Calculated properties

## Pb2SSe (space group P21/m), +2.4% uniaxial strain along [001]
PBE results
calculated band gap E$_{g}$: 0.31 eV
measured: unstrained PbS0.5Se0.5 (alloy, Fm-3m): band gap = 0.33 eV (300 K)

## tetragonal WO3 (space group P4/ncc)
PBE results
calculated band gap E$_{g}$: 0.98 eV
measured: WO3 (P21/c): band gap = 2.8 eV (approximate)

## CdSnO3 (space group C2/m), -1.6% biaxial strain in the (100) plane
LDA results
calculated band gap E$_{g}$: 0.57 eV
measured: unstrained CdSnO3 (perovskite): band gap = 3.0 eV

## TiNb$_{2}$TaC$_{4}$ (space group P2/m), (010)-plane biaxial strain: +1.6%
optB86b-vdW results
calculated band gap E$_{g}$: 0.00 eV

## AuBr (space group Fm-3m)
revPBE+D3(BJ) results
calculated band gap E$_{g}$: 0.00 eV

## In3AlAs3Bi (space group R3m)
SCAN results
calculated band gap E$_{g}$: 0.00 eV

## ordered SrZr$_{0.5}$Ti$_{0.5}$O$_{3}$ (space group P4mm)
HSE06 results
calculated band gap E$_{g}$: 3.44 eV

## La$_{2}$SnN$_{2}$S$_{2}$ (space group P-6m2), under 1 GPa pressure
r2SCAN results
calculated band gap E$_{g}$: 0.00 eV